Computed values

Co5IrNi3 (space group P31m)
functional: AM05
volume: 11 Å³ per atom

hexagonal ZrO
functional: SevenNet-0 (machine-learned potential)
volume: 13 Å³ per atom
expt.: ZrO (Fm-3m): volume = 12.33 Å³/atom (diffraction)

SrSiAs2 (space group I-42d)
functional: GGA-PBEsol
volume: 25 Å³ per atom

Si-III, biaxially strained by -0.8% in the (001) plane
functional: GFN1-xTB (tight binding)
volume: 20 Å³ per atom
expt.: unstrained Si (Ia-3): volume = 18.26 Å³/atom (diffraction)

SrLi6F8 (space group R-3)
functional: r²SCAN
volume: 11 Å³ per atom

Ba2Y2O5 (space group C2/m)
functional: HSE
volume: 17 Å³ per atom

ScTi2B4 (space group Immm)
functional: PET-OMAD-S (machine-learned potential)
volume: 10 Å³ per atom

Ba2N (space group P4/nmm)
functional: GGA-PBEsol
volume: 43 Å³ per atom
expt.: Ba2N (R-3m): volume = 35.03 Å³/atom (293 K, diffraction)

Cs2SeS2 (space group Cmc21)
functional: DFT-LDA
volume: 31 Å³ per atom

Ta5W3 (space group P4/mmm)
functional: HSE
volume: 17 Å³ per atom

antiferrodistortive SrTiO3
functional: r²SCAN
volume: 12 Å³ per atom
expt.: volume = 11.84 Å³/atom (diffraction)

Heusler VNi2Ga
functional: WC
volume: 12 Å³ per atom
expt.: volume = 12.23 Å³/atom (diffraction)

RuPtP (space group F-43m)
functional: HSE
volume: 14 Å³ per atom

YSc5N4 (space group C2/m)
functional: PET-OMat-S (machine-learned potential)
volume: 15 Å³ per atom

WMoIrAl (space group F-43m)
functional: DFT-LDA
volume: 14 Å³ per atom

LaPdNiZn (space group R3m)
functional: vdW-DF3-opt1
volume: 19 Å³ per atom

IrAl5 (space group Pmmm)
functional: HSE
volume: 15 Å³ per atom

Sc2Se3 (space group Immm), uniaxial strain ε = -0.5% along [010]
functional: LAK
volume: 25 Å³ per atom

TaPt2 (space group Immm)
functional: r2SCAN+SOC
volume: 16 Å³ per atom
expt.: TaPt2 (Cmcm): volume = 15.90 Å³/atom (diffraction)

Sr2P (space group R-3m)
functional: r2SCAN+rVV10
volume: 42 Å³ per atom

YScInN3 (space group P3m1)
functional: r²SCAN
volume: 13 Å³ per atom

A15 Cr3Si, biaxially strained by -1.2% in the (001) plane
functional: r²SCAN
volume: 11 Å³ per atom
expt.: unstrained Cr3Si (Pm-3n): volume = 11.81 Å³/atom (diffraction)

Ti6N (space group P-31m), biaxially strained by +1.5% in the (0001) plane
functional: r²SCAN
volume: 16 Å³ per atom

BeC2 (space group P42/mnm)
functional: DFT-LDA
volume: 9 Å³ per atom